Calculated properties

Experimentally, bulk ZrTiO4 (alloy, Pbcn) has a band gap of 3.65 eV (diffuse reflectance at room temperature).
Q: What does DFT-PBE give for ZrTiO4 (100) [C2/m, #12] (10.3 Å thick film)?
A: The computed direct band gap is 2.082 eV.

Task: estimate the DFT-PBEsol result for a (0001) thin film of In2O3 (with a thickness of about 10 Å).
Answer: computed direct band gap 1.414 eV

Q: What does HSE06@PBE give for an isolated sheet of Hf2ZrS3Se3 [Cm, #8] (1 monolayer)?
A: The computed direct band gap is 1.722 eV.

Q: What does HSE06@PBE give for CaZn2As2 [P-3m1, #164]?
A: The computed direct band gap is 1.083 eV.

Task: estimate the revPBE+D3(BJ) result for MgCdZn3S5 (11-20) [R3m, #160] (3.9 Å thick film).
Answer: computed direct band gap 3.176 eV

Experiment gives bulk WMoS4 (alloy, P63/mmc) a smallest direct gap of 1.92 eV (80 K, reflectance).
Task: estimate the revPBE result for an isolated sheet of WMoS4 [Pm, #6] (1 monolayer).
Answer: computed direct band gap 1.792 eV

Experimentally, SrHfO3 (Pnma) has a band gap of 6.1 eV (film, spectroscopic ellipsometry).
Task: estimate the DFT-PBEsol result for tetragonal SrHfO3.
Answer: computed direct band gap 4.038 eV

Measurements on Bi2Se3 (tetradymite-type, 6 quintuple layers, R-3m) find an optical gap of 0.5 eV (few layers, film, 6 layers, optical absorption).
Task: estimate the r2SCAN+rVV10 result for a sheet of rhombohedral Bi2Se3 [R-3m] (3 layers).
Answer: computed direct band gap 0.586 eV

Q: What does HSE06@PBE give for an isolated sheet of BiSbTe3 [P21/m, #11] (layer count 2)?
A: The computed direct band gap is 0.741 eV.

Q: What does DFT-PBE give for HgZnSSe (11-20) [R3m, #160] (6.2 Å thick film)?
A: The computed direct band gap is 1.300 eV.

Task: estimate the HSE06@PBE result for an isolated sheet of BiSbS3 [Cm, #8] (1 monolayer).
Answer: computed direct band gap 1.990 eV

Task: estimate the HSE03 result for a (11-20) thin film of CdS (thickness ~8 Å, Te replacing the outermost S atoms).
Answer: computed direct band gap 2.577 eV

Q: What does DFT-PBEsol give for an isolated sheet of AuH4CoO4 [P-1, #2] (1 monolayer)?
A: The computed direct band gap is 0.676 eV.

When ThOS (P4/nmm) is measured, the optical gap is 2.22 eV (at an unstated temperature, by optical absorption, on a single crystal).
Q: What does DFT (r2SCAN) give for ThOS [P4/nmm]?
A: The computed direct band gap is 1.526 eV.

Measurements on bulk Sn (Fd-3m) find a band gap of 0 eV (at an unstated temperature).
Task: estimate the DFT-PBE result for diamond cubic Sn (111) (film thickness: 15.1 Å, termination: H) (remark: doubtful: the gap is so narrow that the bands may be crossed or inverted).
Answer: computed direct band gap 0.105 eV

Task: estimate the LDA (VWN) result for an isolated sheet of Zr2SnPtS8 [C2/m, #12] (layer count 2).
Answer: computed direct band gap 1.024 eV

Task: estimate the DFT (LDA) result for a (010) thin film of HfZrO4 (approximately 10 Å thick, indexed in the unit cell of the ordered structure).
Answer: computed direct band gap 3.416 eV

Q: What does GLLB-SC give for a sheet of Ga2SeS [P-3m1] (2 layers)?
A: The computed direct band gap is 2.928 eV.

Experimentally, MoO3 (orthorhombic alpha-MoO3, Pnma) has a smallest direct gap of 3.2 eV (nanostructure, diffuse reflectance spectroscopy).
Q: What does PBE0@PBE give for α-MoO3 [Pnma, #62]?
A: The computed direct band gap is 4.948 eV.

Task: estimate the hybrid DFT (HSE06) result for Al5InAs6 (010) [Cm, #8] (12.2 Å thick film).
Answer: computed direct band gap 2.201 eV

Experimentally, bulk ZrO2 (monoclinic, P21/c) has a smallest direct gap of 5.3 eV (electron energy loss spectroscopy).
Q: What does DFT-PBE give for the (001) surface of anatase-type ZrO2 [I41/amd] (10.7 Å film)?
A: The computed direct band gap is 3.324 eV.

In the lab, bulk Si (Fd-3m) shows a smallest direct gap of 3.4 eV (300 K).
Q: What does DFT-PBE give for the (001) surface of diamond cubic Si [Fd-3m] (10.9 Å film, hydrogen-capped)?
A: The computed direct band gap is 1.203 eV.

Task: estimate the DFT-PBEsol result for Ge5STe4 (010) [Cm, #8] (6.1 Å thick film) (remark: doubtful).
Answer: computed direct band gap 0.478 eV

Task: estimate the hybrid DFT (HSE06) result for ScInS3 [Cm, #8].
Answer: computed direct band gap 2.039 eV